DFT results

PW91 predicts that LaScFe4 (space group F-43m) has a near-Fermi-level density of states (DOS, window half-width ≈ 0.2 eV) of 0.973 states/eV per atom, a spin polarisation near the Fermi level of -40.97 % and a maximum site-projected spin moment of 2.089 μB. DFT (PBEsol) gives GeSe3Sn2 (space group P-3m1) (+3% biaxial strain in the (10-10) plane) a cell length c of 10.42 angstrom, a calculated density of 5.965 g/cm³, an average nearest-neighbour interatomic distance of 2.895 angstrom, a shortest Ge–X distance (X in the first shell) of 2.818 angstrom, a distance from Ge to its farthest first-shell neighbor of 2.862 angstrom and a strain along the (10-10) plane normal of -2.982 %. PET-MAD-S 1.6 (machine-learned potential) predicts that HfO8TiZr2 (space group Pm) (+3.6% uniaxial strain along [100]) has a volume of 19.9 A^3/atom. HSE06@PBE predicts that NaAgCl2 (space group P-3m1) (-2.25% biaxial strain in the (0001) plane, other dimensions held) has a computed band gap E_g of 3.15 eV. HSE06 hybrid DFT predicts that AlGaIn2N4 (space group Pmm2) has a computed minimum vertical band gap of 1.464 eV. DFT-LDA predicts that Se4SnW (space group P-6m2) has a bulk modulus of 49 GPa. PBE+rVV10L predicts that N2SiZn (space group P-6m2) has a near-Fermi-level density of states (DOS, window half-width ≈ 0.2 eV) of 0.274 states/eV per atom and a ⟨v_F⟩ of 5.016 10⁵ m/s. mBJ gives GeMnO3 (space group R3c) (at 10 GPa) (remark: not the ground state) a net magnetic moment μ of 1.00 μB/atom. DFT-LDA predicts that L10 CuNi (+1% uniaxial strain along [110], other dimensions held) has an average nearest-neighbour interatomic distance of 2.452 angstrom, a shortest Ni–X distance (X in the first shell) of 2.452 angstrom and a distance from Ni to its farthest first-shell neighbor of 2.472 angstrom. rigid-ion Morse (force field) gives MgO2Zn (space group P4/mmm) (+1.5% biaxial strain in the (001) plane, other dimensions held) a strain energy of 5.137 meV per atom and an average in-plane stress (σ_xx + σ_yy)/2 (tensile > 0) of 5.604 GPa. DFT (PBEsol) gives AsCsF6 (space group R-3) a volume of 17.2 A^3/atom. DFT (PBEsol) gives AsCa3Cl3 (space group Pm-3m) a formation energy from the elements of -2.04 eV/atom. r2SCAN meta-GGA gives Hf2O8TiZr (space group R3m) (at 2 GPa) a computed band gap E_g of 2.35 eV. PBE+D3(BJ) predicts that O2PbZn (space group P4/nmm) (+1% biaxial strain in the (001) plane) (remark: without LO-TO splitting) has a top zone-centre optical mode of 491 cm-1. PET-MAD-S 1.6 (machine-learned potential) gives AlIn3N4 (space group P-43m) a volume of 14.1 A^3/atom. PBEsol+U predicts that AsP3Sn2Zn2 (space group C2) has a harmonic average of the effective mass of holes over crystal directions of 0.147 m₀. PET-OMat-S (machine-learned potential) predicts that FeMn7Ni8 (space group Fmmm) (-0.5% uniaxial strain along [100]) (remark: doubtful: it relaxed to a cell whose proportions differ from the given one's by over 8%) has a strain energy of 0.039 meV per atom and a σ_uniaxial (tensile > 0) of -0.188 GPa. Stillinger-Weber (force field) gives HgS6Zn5 (space group P3m1) (remark: without LO-TO splitting) a top zone-centre optical mode of 465 cm-1. SevenNet-0 (machine-learned potential) predicts that Ga2O8Sc2Si (space group C2/m) has a bulk modulus of 158 GPa. MACE-MPA-0 (machine-learned potential) predicts that Ge3Hf2N8Zr (space group P1) has a lowest optical phonon frequency at Γ (imaginary shown as negative) of 70.57 cm-1. GFN1-xTB (tight binding) gives W3MoS4Se4 (space group P3m1) a CBM effective mass of 0.98 m₀. PET-MAD-S 1.6 (machine-learned potential) gives AgI2K (space group P-3m1) a VRH shear modulus G of 7.14 GPa, an E_Hill of 19.28 GPa, a stiffness matrix element C11 of 31.00 GPa, a stiffness matrix element C12 of 16.23 GPa, a stiffness matrix element C13 of 15.30 GPa and a stiffness matrix element C33 of 38.75 GPa. DFT (PBE) predicts that N2NbTa (space group P-6m2) (+1% uniaxial strain along [0001]) has a mean ε_trans of -0.167 %. rSCAN predicts that rock-salt TiN (space group Fm-3m) (+1% uniaxial strain along [001]) has a volume of 9.5 A^3/atom. In experiments on unstrained TiN (Fm-3m), the volume is 9.51 Å³/atom (diffraction). DFT (PBEsol) gives AlBrCuN (space group I212121) (-1.6% biaxial strain in the (001) plane) a volume of 15.9 A^3/atom. LDA (VWN) predicts that CrOCl (space group P2/c) has a maximum site-projected spin moment of 2.498 μB. r2SCAN meta-GGA predicts that CN4Nb4Ta (space group Amm2) has a formation energy from the elements of -1.16 eV/atom. GW (G0W0@PBE) predicts that matlockite-type BrCaH has a computed minimum vertical band gap of 6.190 eV. DFT (PBEsol) gives CaGaLiP2 (space group I-4m2) a calculated density of 3.304 g/cm³, an average nearest-neighbour interatomic distance of 2.572 angstrom, a unit-cell parameter a of 3.807 angstrom, a cell length c of 12.39 angstrom and an average distance from the Ca site to its 8 nearest neighbors of 3.122 angstrom. DFT (PBE) gives Ge2TiV (space group Pmmm) (at 4.5 GPa) a near-Fermi-level density of states (DOS, window half-width ≈ 0.2 eV) of 0.726 states/eV per atom. DFT-LDA predicts that Co5Ni (space group P2/m) has a near-Fermi-level density of states (DOS, window half-width ≈ 0.2 eV) of 1.121 states/eV per atom, a spin polarisation near the Fermi level of -68.32 % and a maximum site-projected spin moment of 1.618 μB. GFN1-xTB (tight binding) gives Ga3InN4 (space group Cm) (+0.5% biaxial strain in the (100) plane) a strain energy of 0.412 meV per atom and an average in-plane stress (σ_xx + σ_yy)/2 (tensile > 0) of 0.925 GPa.